Simulation summary

- PtNi<sub>3</sub>Th<sub>4</sub> [Pmc2<sub>1</sub>, No. 26]: r2SCAN meta-GGA cell volume per atom 22 Å^3/atom
- CH3SCl5 [P-1]: r²SCAN+D4 cell volume per atom 20 Å^3/atom
- rubidium lithium molybdate (RbLiMoO<sub>4</sub>) [I-4, No. 82]: r2SCAN meta-GGA cell volume per atom 19 Å^3/atom
- CdCuMg<sub>2</sub>La<sub>4</sub> [P4/mmm, No. 123]: r2SCAN meta-GGA cell volume per atom 29 Å^3/atom
- GaF3 [R-3c], no spin: r²SCAN+U cell volume per atom 12 Å^3/atom [measured: GaF3 (R-3c): volume = 11.77 Å³/atom (293 K, diffraction)]
- InNaCs<sub>2</sub>F<sub>6</sub> [Fm-3m, No. 225]: PBE0 cell volume per atom 18 Å^3/atom [measured: volume = 17.65 Å³/atom (diffraction)]
- CaZnSiO4·H2O [Cc]: r²SCAN+rVV10 cell volume per atom 11 Å^3/atom [measured: volume = 10.78 Å³/atom (diffraction)]
- CaH(NH2) [I41md]: r2SCAN meta-GGA cell volume per atom 12 Å^3/atom
- Cu<sub>2</sub>CaSi<sub>2</sub> [I4/mmm, No. 139], no spin: r2SCAN meta-GGA cell volume per atom 16 Å^3/atom [measured: Cu2CaSi2 (I4/mmm): volume = 16.32 Å³/atom (diffraction)]
- TiCo<sub>3</sub>Se<sub>4</sub> [P-4, No. 81]: r2SCAN meta-GGA cell volume per atom 22 Å^3/atom
- SnPt<sub>3</sub>Zr<sub>5</sub> [P6<sub>3</sub>/mcm, No. 193]: DFT (PBE) cell volume per atom 20 Å^3/atom
- CdIn2S4 [Fd-3m]: r2SCAN meta-GGA cell volume per atom 23 Å^3/atom [measured: volume = 22.48 Å³/atom (diffraction)]
- NbAg<sub>2</sub>RbS<sub>4</sub> [C2/m, No. 12]: r2SCAN meta-GGA cell volume per atom 27 Å^3/atom
- HeNaCl [F-43m, No. 216]: PBE0 cell volume per atom 19 Å^3/atom
- Tl<sub>2</sub>CsCl<sub>6</sub> [F-43m, No. 216]: r2SCAN meta-GGA cell volume per atom 30 Å^3/atom
- PbPt<sub>2</sub>Zr<sub>2</sub> [P4<sub>2</sub>/mnm, No. 136], no spin: r2SCAN meta-GGA cell volume per atom 20 Å^3/atom
- AlCd<sub>2</sub>LiS<sub>4</sub> [P-3m1, No. 164]: HSEsol cell volume per atom 20 Å^3/atom
- tetragonal Dy2InGe2 [P4/mbm]: r2SCAN meta-GGA cell volume per atom 23 Å^3/atom [measured: volume = 22.20 Å³/atom (120 K, diffraction)]
- TiPbF<sub>6</sub> [R-3, No. 148], no spin: r2SCAN meta-GGA cell volume per atom 13 Å^3/atom
- FeCaO<sub>2</sub>Br [Cmcm, No. 63]: r²SCAN+rVV10 cell volume per atom 16 Å^3/atom
- NaCoF3 [Pnma]: r²SCAN+U cell volume per atom 12 Å^3/atom [measured: volume = 11.83 Å³/atom (293 K, diffraction)]
- RuLuO<sub>4</sub> [C2/c, No. 15]: r2SCAN meta-GGA cell volume per atom 12 Å^3/atom
- Al<sub>3</sub>Th<sub>7</sub> [P6<sub>3</sub>mc, No. 186], no spin: r2SCAN meta-GGA cell volume per atom 30 Å^3/atom
- Pd<sub>3</sub>Na<sub>2</sub>O<sub>4</sub> [Immm, No. 71]: HSE06 hybrid DFT cell volume per atom 12 Å^3/atom
- MnCoI<sub>4</sub> [P222<sub>1</sub>, No. 17]: r²SCAN+U cell volume per atom 40 Å^3/atom
- TaNTe [Pmmn, No. 59]: r²SCAN+rVV10 cell volume per atom 21 Å^3/atom
- Cr2P2O7 [C2/m]: r²SCAN+U+rVV10 cell volume per atom 12 Å^3/atom [measured: Cr2P2O7 (C2/c): volume = 11.83 Å³/atom (140 K, diffraction)]
- Fe<sub>5</sub>B<sub>2</sub>P [I4/mcm, No. 140]: DFT (PBE) cell volume per atom 10 Å^3/atom [measured: volume = 9.70 Å³/atom (diffraction)]
- zircon-type scandium phosphate [I4<sub>1</sub>/amd, No. 141]: HSE06 hybrid DFT cell volume per atom 10 Å^3/atom [measured: volume = 10.50 Å³/atom (diffraction)]
- monoclinic sodium nickel oxide: HSE06 hybrid DFT cell volume per atom 10 Å^3/atom [measured: volume = 9.98 Å³/atom (diffraction)]
- ordered Mg<sub>0.5</sub>Hg<sub>0.5</sub>O [R-3m, No. 166]: r2SCAN meta-GGA cell volume per atom 13 Å^3/atom
- AgXeF<sub>9</sub> [I4/m, No. 87]: r²SCAN+D4 cell volume per atom 14 Å^3/atom